Computed values

| formula | space group | system | theory | calculated band gap [eV] | expt. |
|---|---|---|---|---|---|
| RbC | Pnma | - | HISS+SOC | 5.50 | - |
| Ag4SiSe4(010) slab | Cm | 17.6 Å film | HISS | 0.96 | - |
| B19 TiPt | Pmma | (110) surface, 5.9 Å film | HSE06 hybrid DFT | 0.00 | - |
| Pt3Au2Cu4(100) slab | C2/m | 8.0 Å film | HSE12s+SOC | 0.00 | - |
| SrNiGe2 | R-3m | (11-20) surface, 4.0 Å film | r2SCAN meta-GGA | 0.00 | - |
| RhCo2Al4(10-11) slab | R-3m | 10.4 Å film | HSE12 | 0.00 | - |
| SrGeF6 (strontium hexafluorogermanate) | Fm-3m | (110)-oriented surface, 11.9 Å film | HSE06 hybrid DFT | 7.06 | - |
| Pd6Sn2Si | - | thin film exposing the (10-10) face, about 12 Å thick (on the ordered crystal's own axes) | DFT (PBEsol) | 0.00 | - |
| IrCo3Te8 | C2/m | - | HSE06 hybrid DFT | 0.00 | - |
| Li2AlGaSe4 | P-42m | - | HSE06 hybrid DFT | 2.55 | - |
| Ni3Sb | Pm-3m | - | DFT (PBEsol) | 0.00 | - |
| LaTaN2O(010) slab | Pbcm | 8.4 Å film | TM | 1.93 | bulk LaTaN2O (phase not stated): optical gap = 2.0 eV (powder, diffuse reflectance onset) |
| Hf2RuRh(110) slab | Fm-3m | 4.6 Å film | r2SCAN meta-GGA | 0.00 | - |
| Sc4AuSe3 | P2/c | (010) surface, 7.7 Å film | HSE06 hybrid DFT | 0.00 | - |
| PbSnSe2 | R-3m | (11-20) surface, 8.5 Å film | DFT-LDA | 0.68 | - |
| Sc5C | R-3m | (11-20) surface, 4.9 Å film | HSE06 hybrid DFT | 0.00 | - |
| Rh2In2Sn | P-3m1 | (10-10) surface, 11.5 Å film | r2SCAN meta-GGA | 0.00 | - |
| Fe2Pd6Cu(100) slab | Fmmm | 7.8 Å film | r2SCAN meta-GGA | 0.00 | - |
| Rb2Li2PbO4(010) slab | C2/m | 5.1 Å film | HSE06 hybrid DFT | 0.00 | - |
| Zr2SSe3 | Pmn2_1 | - | HSE06+D3(BJ) | 1.21 | - |
| V2MoPd | - | thin film exposing the (110) face, about 11 Å thick | HSE06 hybrid DFT | 0.00 | - |
| Ba2InO3F(100) slab | P4/nmm | 6.2 Å film | DFT (PBEsol) | 1.51 | bulk Ba2InO3F (P4/nmm): band gap = 4.28 eV (powder, diffuse reflectance) |
| YS2 (yttrium disulfide) | C2/m | (010)-oriented surface, 4.3 Å film | HISS+SOC | 3.48 | - |
| K3OBr | P4/mbm | - | HISS | 2.78 | - |
| MgZn3Se3Te(11-20) slab | R3m | 4.1 Å film | HSE06 hybrid DFT | 3.45 | - |
| Pt5NiGeSi2(010) slab | Amm2 | 17.3 Å film | BEEF-vdW | 0.00 | - |
| Ta8Ni(110) slab | I4/mmm | 20.2 Å film | r2SCAN meta-GGA | 0.00 | - |
| UCdO4(010) slab | Cmmm | 7.1 Å film | DFT (PBEsol) | 1.99 | - |
| PtGeTe(010) slab | Pca2_1 | 12.6 Å film | HISS | 0.37 | - |
| RhPdAs | - | thin film exposing the (10-10) face, about 11 Å thick (on the ordered crystal's own axes), with Cu for the outermost Pd | SOGGA | 0.00 | - |
| Cr2GaC | R-3m | (11-20) surface, 5.7 Å film | HSE06 hybrid DFT | 0.00 | bulk Cr2GaC (Cr2AlC type, P63/mmc): band gap = 0 eV (a metal, no gap) |
| RbMgBi(100) slab | P4/nmm | 7.4 Å film | HSE06 hybrid DFT | 0.78 | - |